evGW@r²SCAN predicts that BaGeAs₂O₈ [C2/m] has a computed band gap of 6.8 eV.

SevenNet-l3i5 (machine-learned potential) predicts that LaPdAuZn [R3m] has a volume of 22 Å³/atom.

hybrid DFT (HSE06) gives Mg₂NiN₂ [C2/m] ((001) biaxial strain, ε_∥ = +3%, ε_⊥ = 0) (remark: doubtful) a computed smallest direct gap of 1.151 eV.

r²SCAN+SOC predicts that Ca₃Zn₂Ga [P4/mmm] ((100) in-plane biaxial strain of +0.5%) has a volume of 24 Å³/atom.

MS-B86bl gives Ta [Im-3m] a volume of 18 Å³/atom. Experiment gives it a volume of 18.01 Å³/atom (diffraction).

DFT (r2SCAN) predicts that LuAgSSe [R3̄m] ((112̄0) in-plane biaxial strain of -1.5%) (remark: without LO-TO splitting) has a top optical phonon of 303 cm-1.

revTPSS predicts that ordered SrCuGe₀.₅Si₀.₅ [P4mm] (remark: doubtful: it includes the strain energy of another functional's geometry) has an energy of formation of -0.4 eV/atom.

r²SCAN+SOC predicts that Ag₅Al [P6̄2m] has a density of states within about 0.2 eV of the Fermi level of 0.254 states/eV per atom.